DFT-r2SCAN gives GeO6Ru2 (P-421m) a largest atom-resolved magnetic moment of 0.91 μB and a spontaneous magnetization of 0.00 T.
r2SCAN+rVV10 gives Bi3InMnSc (P4/mbm) a largest atom-resolved magnetic moment of 3.84 μB, a spontaneous magnetization of 0.00 T, an abs((N_↑ − N_↓)/(N_↑ + N_↓)) at E_F of 0.00 % and an energy gain of the FM state over the most stable alternative spin configuration of -128 meV per magnetic atom.
DFT-r2SCAN gives InMnPd2 (Pmma) a largest atom-resolved magnetic moment of 4.17 μB, a spontaneous magnetization of 0.00 T, an abs((N_↑ − N_↓)/(N_↑ + N_↓)) at E_F of 0.00 % and an energy gain of the FM state over the most stable alternative spin configuration of -23.8 meV per magnetic atom. Experimentally, InMnPd2 (Fm-3m) has an ordered moment of 4.3 μB (powder, for Mn, neutron diffraction).
DFT-r2SCAN predicts that CaCuMgVSe4 (P1) (remark: the magnetic order is undecided) has a largest atom-resolved magnetic moment of 1.91 μB, a spontaneous magnetization of 0.14 T and an energy gain of the FM state over the most stable alternative spin configuration of 0.0 meV per magnetic atom.